DFT results

[HSE06] Cs2SnTe4 (Pnma): theoretical band gap = 1.2 eV
[HSE06] Ag3BiTe4 (C2/m, No. 12): theoretical band gap = 0.0 eV
[HSE06] Pb2HfTiO6 (I4mm, No. 107): theoretical band gap = 3.4 eV
[DD-r2SCANH with spin-orbit coupling] Zn16SnGe8Si7N32 (P1, No. 1): theoretical band gap = 4.4 eV
[DD-r2SCANH with spin-orbit coupling] AgCd2AlSe4 (I-42m, No. 121): theoretical band gap = 2.1 eV
[HSE06] PdGeTe4 (P2/m, No. 10): theoretical band gap = 0.0 eV
[G0W0 with spin-orbit coupling] Pb2IBrF2 (P4/nmm, No. 129): theoretical band gap = 3.2 eV
[HSE06+D3] Ag2CdSnTe4 (I-42m, No. 121): theoretical band gap = 0.7 eV
[r²SCAN] GdNi2Ga (Pmma, No. 51): theoretical band gap = 0.0 eV
[HSE06] GdO(NO3) (Aem2, No. 39): theoretical band gap = 4.7 eV
[r2SCAN+rVV10] Tb4Sb3Te (Pm-3m, No. 221) (remark: 4f levels left out): theoretical band gap = 0.0 eV
[an optimally tuned hybrid] anatase TiO2: theoretical band gap = 3.8 eV [experimental value: band gap 3.2 eV (anatase)]
[evGW0] 1T-HfSe2 (P-3m1): theoretical band gap = 1.6 eV [experimental value: band gap 1.13 eV]
[DD-RSH-CAM] 4H-SiC: theoretical band gap = 3.4 eV [experimental value: band gap 3.26 eV (4H, indirect)]
[r2SCAN+rVV10] K5AuAs2 (P63/mmc): theoretical band gap = 0.7 eV
[HSE06] ferrielectric CuInP2S6: theoretical band gap = 2.6 eV
[HSE06] GdAg3Te3 (R-3, No. 148): theoretical band gap = 1.8 eV
[DD-r2SCANH with spin-orbit coupling] Na2AgAlP2 (Cmce, No. 64): theoretical band gap = 2.1 eV
[HSEsol] ZrMoO4 (I41/amd, No. 141): theoretical band gap = 2.9 eV
[r2SCAN+rVV10] CrB-type YGe: theoretical band gap = 0.0 eV [experimental value: band gap 0 eV (metallic, no gap)]
[r²SCAN] Sc3RhO (Cmcm, No. 63): theoretical band gap = 0.0 eV
[HSE06] Mg2GeSiN4 (I-42m): theoretical band gap = 3.6 eV
[HSE06] KSmP2S6 (P21, No. 4) (remark: 4f levels left out): theoretical band gap = 3.5 eV
[HSE06] monoclinic LiVO3 (C2/c): theoretical band gap = 4.7 eV [experimental value: band gap 3.1 eV (powder, 295 K, diffuse reflectance)]